DFT results

According to PET-MAD-S 1.6 (machine-learned potential), Co4ZrTaSi4 (Cmmm) (+0.8% biaxial strain in the (001) plane) has a mean atomic volume of 13 Å^3/atom. At the HSE06 hybrid DFT level, orthorhombic In4NSb3 (Pmm2, No. 25) shows a mean atomic volume of 29 Å^3/atom. According to HSE03, cubic PdCs2H6 (Fm-3m, No. 225) has a theoretical band gap of 4.2 eV. According to r2SCAN meta-GGA, CaLa2InN (P4/mmm) has an average DOS within approximately ±0.2 eV of the Fermi level of 0.348 states/eV per atom, a Drude ħω_p (rms average over x, y and z) of 1.679 eV, an intraband plasma energy for polarisation parallel to the basal plane of 1.726 eV, a direction-averaged ρλ of 60.33 10⁻¹⁶ Ω m², a ρλ figure of merit for basal-plane transport of 57.08 10⁻¹⁶ Ω m² and a bulk resistivity × MFP, c direction of 68.09 10⁻¹⁶ Ω m². At the MACE-MPA-0 (machine-learned potential) level, BeS (P42/mnm) shows a mean atomic volume of 15 Å^3/atom. In the lab, Ni2Al3 (hexagonal, P-3m1) shows a density of 4.76 g/cm³. At the r2SCAN meta-GGA level, Ni2Al3 (I4/mmm) shows an a of 2.968 Å, a cell length c of 14.14 Å, a crystallographic density Dx of 5.285 g/cc, a nearest-neighbor distance averaged over all atoms of 2.458 Å and a Ni–neighbour distance averaged over the 8 closest atoms of 2.493 Å. According to HSE06+D3(BJ), cinnabar-type HgSe (P3221) (+3% biaxial strain in the (11-20) plane, other dimensions held) has a lowest Γ-point phonon frequency excluding acoustic modes (imaginary reported as negative) of 24.03 1/cm. At the r2SCAN meta-GGA level, V2PdCu (P4/mmm) (on the lattice of V2NiCu) shows a nearest-neighbor distance averaged over all atoms of 2.504 Å and an average of the 12 shortest interatomic distances from the Pd site of 2.604 Å. According to DFT (PBEsol), YSc5WO12 (P1) (remark: doubtful) has an effective mass of electrons of 3.74 m_0. At the HSE06 hybrid DFT level, cubic AlRhZrCa (F-43m, No. 216) shows a theoretical band gap of 1.6 eV. At the optB88-vdW level, rhombohedral SnS2 (R-3m, No. 166) (uniaxial strain ε = +4.5% along [1-100]) shows a strain energy of 13.78 meV per atom and a tension-positive uniaxial stress of 4.083 GPa. At the DFT-LDA level, CsGeSbI6 (P312) (at 2 GPa) shows a mean atomic volume of 40 Å^3/atom. At the QSGW level, GaAlN2 (P-4m2) (-0.8% biaxial strain in the (001) plane) (remark: doubtful: the differences between the cells may be largely numerical noise or rounding) shows a theoretical band gap of 5.1 eV. According to DFT (PBEsol), LN-type TiZnO3 (uniaxial strain ε = -0.8% along [1-100]) has a mean atomic volume of 10 Å^3/atom. At the DFT (PBEsol) level, Cs3RbLi2P2 (Pm) shows a mean atomic volume of 33 Å^3/atom. When Al2BaO4 (P63) is measured, the optical gap is 6.5 eV (roughly, at 10 K, by ultraviolet excitation spectroscopy, on a powder). At the HSE06 hybrid DFT level, monoclinic Al2BaO4 (C2, No. 5) shows a theoretical lowest direct bandgap of 5.804 eV.